Simulation summary

In$_2$PAs [#115] (+4.5% shear strain between [110] and [001]) was studied in r2SCAN+rVV10, where its theoretical band gap equals 0.39 eV. WS$_2$ [#164] was studied in PBE+D3(BJ), where its density equals 7.943 g/cm³, its mean distance to the nearest neighbour equals 2.420 Å, its lattice constant a equals 3.188 Å, its lattice constant c equals 5.890 Å and its mean distance from the W site to its 6 nearest neighbours equals 2.420 Å. Measurements on WS2 (hexagonal, P63/mmc) find a density of 7.6 g/cm³ (298 K). CdCu$_2$ [#139] was studied in r²SCAN, where its formation energy equals 0.06 eV/atom. In experiments on CdCu2 (MgZn2 type (C14), P63/mmc), the formation enthalpy is -6.4 kJ/mol (298 K). Within GGA-PBE, ScGaAlN$_3$ [#107] (+3% uniaxial strain along [110], other dimensions held) is found to have a hole mass (harmonic mean over directions) of 0.329 m_e, an energy relative to the unstrained cell of 8.086 meV/atom and a uniaxial stress, positive in tension of 8.320 GPa. A two-dimensional (2D) nanosheet of ZrTiSn$_2$Se$_8$ was studied in HSE, where its theoretical band gap equals 1.03 eV. Within SevenNet-l3i5 (machine-learned potential), AgCrZrTe4 [P2/m] is found to have a bulk modulus of 33 GPa. BaLi$_2$ [#191] (on the lattice of BaAu2) was studied in GGA-PBEsol, where its density of states within about 0.2 eV of the Fermi level equals 0.747 states/eV per atom and its mean Fermi velocity equals 3.706 10⁵ m/s. Within GGA-PBE, CsCl-type CoHf is found to have a density of 12.39 g/cm³, a mean distance to the nearest neighbour of 2.745 Å, a lattice constant a of 3.169 Å and a mean distance from the Hf site to its 8 nearest neighbours of 2.745 Å. In experiments on CoHf (Pm-3m), a = 3.165 Å (primitive cubic, powder, mechanically alloyed). layered LiNiO$_2$ [#166] (-1.5% biaxial strain in the (0001) plane) was studied in GGA-PBE, where its mean Fermi velocity equals 1.614 10⁵ m/s, its spin polarisation near the Fermi level equals 99.97 %, its largest spin moment on one atom equals 0.766 μB, its energy relative to the unstrained cell equals 4.198 meV/atom and its mean in-plane stress, positive in tension equals -4.986 GPa. Within Stillinger-Weber (force field), Hg$_3$S$_2$Te [#156] is found to have a shear modulus (Hill average) of 17.57 GPa, a Young's modulus (Hill average) of 47.69 GPa, an elastic constant C11 of 77.12 GPa, an elastic constant C12 of 43.32 GPa, an elastic constant C13 of 43.00 GPa and an elastic constant C33 of 90.27 GPa. LaNbO$_4$ [#115] was studied in r²SCAN, where its volume equals 12.6 Å³/atom. Experimentally, LaNbO4 (C2/c) has a volume of 13.95 Å³/atom (diffraction). Within HSE, tetragonal BaTiO3 [P4mm] (+1.6% uniaxial strain along [001], other dimensions held) is found to have a theoretical smallest direct gap of 3.856 eV. Experiment gives unstrained BaTiO3 (P4mm) a smallest direct gap of 3.05 eV (298 K, optical absorption). Within AM05, matlockite (PbFCl) [P4/nmm] is found to have a theoretical smallest direct gap of 3.374 eV. In the lab, it shows a band gap of 5.2 eV (single crystal, reflection spectroscopy). Within RPBE, B1 LiF is found to have a volume of 9.1 Å³/atom. Experiment gives it a volume of 8.17 Å³/atom (diffraction). Ge$_3$Si$_7$ [#44] (+0.8% biaxial strain in the (001) plane) was studied in Tersoff (force field), where its volume equals 20.9 Å³/atom. Within GGA-PBEsol, alpha-CsSnBr$_3$ is found to have a density of 4.219 g/cm³, a mean distance to the nearest neighbour of 3.131 Å, a lattice constant a of 5.783 Å and a mean distance from the Sn site to its 6 nearest neighbours of 2.891 Å. When it is measured, a = 5.804 Å (powder, 300 K).